tetragonal Al3Ru2Mn [#123] was studied in DFT-r2SCAN, where its volume equals 13.7 A^3/atom. Within r²SCAN+U, rhodonite (MnSiO3) is found to have a volume of 11.7 A^3/atom. Experiment gives it a volume of 11.60 Å³/atom (diffraction). Within r²SCAN+rVV10, defect chalcopyrite In2ZnSe4 is found to have a volume of 26.8 A^3/atom. Experiment gives it a volume of 26.60 Å³/atom (diffraction). Within DFT-r2SCAN, hexagonal Mg3Ca4H14 [#189] is found to have a volume of 10.9 A^3/atom. triclinic Ba3Sb2O6 [#2] was studied in DFT-r2SCAN, where its volume equals 20.4 A^3/atom. When it is measured, the volume is 20.26 Å³/atom (diffraction). tetragonal Ir3Co [#139] was studied in DFT-r2SCAN, where its volume equals 13.6 A^3/atom. tetragonal GaZrLi [#129] was studied in DFT-r2SCAN, where its volume equals 18.3 A^3/atom. monoclinic Al2Cu2Se3S [#5] was studied in DFT-r2SCAN, where its volume equals 20.7 A^3/atom. orthorhombic CaSr2P2 [#36] was studied in LAK, where its volume equals 30.4 A^3/atom. Ac2PuO6 [P-3m1] was studied in DFT-r2SCAN, where its volume equals 15.5 A^3/atom. Within r²SCAN+rVV10, rock-salt KI is found to have a volume of 43.0 A^3/atom. When it is measured, the volume is 44.09 Å³/atom (diffraction). orthorhombic PdSeS [#19] was studied in vdW-DF3-opt2, where its volume equals 20.2 A^3/atom.